{"compound": "rutile GeO2", "space_group": "P42/mnm", "method": "PBEsol", "lattice constant a [Å]": 4.430, "lattice constant c [Å]": 2.886, "expt.": "a = 4.403, c = 2.866 Å (rutile)"}
{"compound": "B1 scandium nitride", "system": "point defect S(N), 1 in every 16 substituted", "method": "PBEsol", "lattice constant a [Å]": 4.518, "mean distance from the doped site to its 6 nearest neighbours [Å]": 2.402, "change in volume per atom [%]": 3.050}
{"compound": "TiTa2Si6", "space_group": "C222", "method": "PBEsol", "lattice constant a [Å]": 4.734, "lattice constant b [Å]": 8.228, "lattice constant c [Å]": 6.561, "density [g/cm³]": 7.516, "mean distance to the nearest neighbour [Å]": 2.557, "shortest distance between two atoms [Å]": 2.540}
{"compound": "fluorite-type CoSi2", "space_group": "Fm-3m", "system": "Ga substituting for Si, 1 in 16", "method": "PBE", "lattice constant a [Å]": 5.394, "mean distance from the doped site to its 4 nearest neighbours [Å]": 2.392, "change in volume per atom [%]": 1.249}
{"compound": "ordered Mo3Ga0.5Al0.5", "space_group": "Pm-3", "system": "point defect Zn(Ga), 1 in every 4 substituted", "method": "PBEsol", "lattice constant a [Å]": 4.911, "mean distance from the doped site to its 12 nearest neighbours [Å]": 2.741, "change in volume per atom [%]": -0.101}
{"compound": "BiSb3SeTe5", "space_group": "Cm", "method": "PBEsol", "lattice constant a [Å]": 19.96, "lattice constant b [Å]": 4.253, "lattice constant c [Å]": 7.378, "density [g/cm³]": 6.898, "mean distance to the nearest neighbour [Å]": 2.965, "β of the conventional cell [°]": 97.07}
{"compound": "Se", "space_group": "P3121", "method": "PBE+D3(BJ)", "lattice constant a [Å]": 4.065, "lattice constant c [Å]": 5.133, "expt.": "a = 4.36, c = 4.95 Å (gray, 298 K)"}
{"compound": "MgCdZn3O5", "space_group": "R3m", "system": "Sn substituting for Cd, 1 in 4", "method": "PBE", "lattice constant a [Å]": 3.317, "lattice constant c [Å]": 41.66, "mean distance from the doped site to its 4 nearest neighbours [Å]": 2.183, "change in volume per atom [%]": 0.416}
{"compound": "Al3AsSb2", "space_group": "Imm2", "method": "r2SCAN", "lattice constant a [Å]": 4.254, "lattice constant b [Å]": 12.76, "lattice constant c [Å]": 6.007, "density [g/cm³]": 4.069, "mean distance to the nearest neighbour [Å]": 2.538, "shortest distance between two atoms [Å]": 2.469}
{"compound": "HfZrN", "space_group": "Pmn21", "method": "PBE", "lattice constant a [Å]": 3.283, "lattice constant b [Å]": 5.395, "lattice constant c [Å]": 5.382, "density [g/cm³]": 9.886, "mean distance to the nearest neighbour [Å]": 2.250, "shortest distance between two atoms [Å]": 2.241}
{"compound": "ruthenium aluminide (RuAl)", "system": "(110)-oriented film, thickness t ≈ 12 Å", "method": "LDA", "lattice constant a [Å]": 2.955, "lattice constant b [Å]": 4.179, "mean distance to the nearest neighbour [Å]": 2.548, "height between the outermost atoms [Å]": 10.44}
{"compound": "FeB-type lanthanum monosilicide", "system": "point defect Al(Si), 1 in every 16 substituted", "method": "PBEsol", "lattice constant a [Å]": 8.358, "lattice constant b [Å]": 3.980, "lattice constant c [Å]": 6.002, "mean distance from the doped site to its 2 nearest neighbours [Å]": 2.554, "change in volume per atom [%]": 0.786}
{"compound": "Ti2GaC MAX phase", "system": "point defect B(C), 12.5% B-doped", "method": "PBEsol", "lattice constant a [Å]": 3.055, "lattice constant c [Å]": 13.33, "mean distance from the doped site to its 6 nearest neighbours [Å]": 2.142, "change in volume per atom [%]": 0.878}
{"compound": "boron nitride (BN)", "space_group": "P-6m2", "system": "point defect Sn(B) (site 1 of 2), 1 in every 18 substituted", "method": "rev-vdW-DF2", "lattice constant a [Å]": 2.528, "lattice constant c [Å]": 7.548, "mean distance from the doped site to its 3 nearest neighbours [Å]": 2.018, "change in volume per atom [%]": 18.11}
{"compound": "Sn5Ge5H4", "system": "sheet", "method": "PBE", "lattice constant a [Å]": 4.388, "lattice constant b [Å]": 6.206, "height between the outermost atoms [Å]": 11.53}
{"compound": "MnFe3F8", "space_group": "Cmmm", "method": "PBEsol", "remark": "not the ground state", "lattice constant a [Å]": 6.678, "lattice constant b [Å]": 6.705, "lattice constant c [Å]": 6.632}
{"compound": "ordered InSe0.5S0.5", "system": "2D form", "method": "PBE", "lattice constant a [Å]": 3.988, "mean distance to the nearest neighbour [Å]": 2.611, "height between the outermost atoms [Å]": 5.274, "mean distance from S to its 3 nearest neighbours [Å]": 2.567}
{"compound": "ZrSnS4", "space_group": "P-3m1", "system": "point defect As(S) (site 2 of 4), 1 in every 24 substituted", "method": "PBE+D3(BJ)", "lattice constant a [Å]": 3.647, "lattice constant c [Å]": 23.15, "mean distance from the doped site to its 3 nearest neighbours [Å]": 2.728, "change in volume per atom [%]": 0.420}
{"compound": "MgTiGeO5", "space_group": "Amm2", "method": "PBEsol", "lattice constant a [Å]": 9.882, "lattice constant b [Å]": 3.678, "lattice constant c [Å]": 9.731}
{"compound": "CZTS (Cu2ZnSnS4)", "space_group": "I-4", "system": "point defect Ga(Sn), 1 in every 4 substituted", "method": "PBEsol", "lattice constant a [Å]": 5.334, "lattice constant c [Å]": 10.75, "change in volume per atom [%]": -1.720}
{"compound": "ordered Ga0.5Al1.5O3", "space_group": "Cm", "method": "PBE", "lattice constant a [Å]": 12.10, "lattice constant b [Å]": 2.984, "lattice constant c [Å]": 5.722}
{"compound": "ordered Hf0.5Ti0.5O2", "space_group": "P2/c", "method": "PBEsol", "lattice constant a [Å]": 5.459, "lattice constant b [Å]": 5.469, "lattice constant c [Å]": 5.727, "density [g/cm³]": 6.398, "mean distance to the nearest neighbour [Å]": 1.945, "β of the conventional cell [°]": 118.2, "expt.": "Hf0.5Ti0.5O2 (Pbcn): density = 7.21 g/cm³"}
{"compound": "NbSiC2", "space_group": "P3m1", "method": "r2SCAN", "lattice constant a [Å]": 3.215, "lattice constant c [Å]": 16.45}
{"compound": "ThRhAl", "space_group": "P-62m", "method": "r2SCAN", "lattice constant a [Å]": 7.163, "lattice constant c [Å]": 4.158, "density [g/cm³]": 9.759, "mean distance to the nearest neighbour [Å]": 2.801, "mean distance from Al to its 6 nearest neighbours [Å]": 2.766, "expt.": "a = 7.183, c = 4.12 Å"}
{"compound": "Ba2LaCu2TaO8", "space_group": "P4/mmm", "method": "PBE", "lattice constant a [Å]": 4.004, "lattice constant c [Å]": 12.28, "expt.": "a = 3.967, c = 12.052 Å (diffraction)"}
{"compound": "ordered TiSi0.5Ge0.5", "space_group": "C2/m", "method": "PBE", "lattice constant a [Å]": 8.443, "lattice constant b [Å]": 3.669, "lattice constant c [Å]": 4.465, "density [g/cm³]": 5.274, "mean distance to the nearest neighbour [Å]": 2.626, "β of the conventional cell [°]": 116.6}
{"compound": "ordered In0.75Al0.25P", "space_group": "Cm", "method": "PBE", "lattice constant a [Å]": 13.69, "lattice constant b [Å]": 4.126, "lattice constant c [Å]": 7.151, "density [g/cm³]": 4.137, "mean distance to the nearest neighbour [Å]": 2.476, "β of the conventional cell [°]": 99.97}
{"compound": "SnGe2SiO8", "space_group": "C2", "system": "point defect Al(Ge), 1 in every 4 substituted", "method": "PBEsol", "lattice constant a [Å]": 7.128, "lattice constant b [Å]": 7.135, "lattice constant c [Å]": 7.374, "mean distance from the doped site to its 4 nearest neighbours [Å]": 1.751, "change in volume per atom [%]": 2.346}
{"compound": "ordered Sn0.2Si0.8C", "space_group": "R3m", "system": "point defect Al(Si) (site 4 of 4), 1 in every 16 substituted", "method": "PBE", "lattice constant a [Å]": 3.192, "lattice constant c [Å]": 39.60, "mean distance from the doped site to its 4 nearest neighbours [Å]": 2.003, "change in volume per atom [%]": 0.368}
{"compound": "Ge2Si", "space_group": "Pmn21", "system": "point defect Sb(Ge) (next to 3 Ge and 1 Si), 1 in every 16 substituted", "method": "LDA", "lattice constant a [Å]": 3.941, "lattice constant b [Å]": 12.00, "lattice constant c [Å]": 5.541, "mean distance from the doped site to its 4 nearest neighbours [Å]": 2.600, "change in volume per atom [%]": 2.244}
{"compound": "GeSi2C2Sn", "space_group": "P3m1", "system": "point defect Sb(Ge), 1 in every 9 substituted", "method": "PBE", "lattice constant a [Å]": 3.532, "lattice constant c [Å]": 8.860, "mean distance from the doped site to its 3 nearest neighbours [Å]": 2.470, "change in volume per atom [%]": 0.937}
{"compound": "sodium tetrachlorobismuthate (NaBiCl4)", "system": "2D form", "method": "PBEsol", "lattice constant a [Å]": 4.055, "mean distance to the nearest neighbour [Å]": 2.714, "height between the outermost atoms [Å]": 3.079, "mean distance from Na to its 6 nearest neighbours [Å]": 2.834}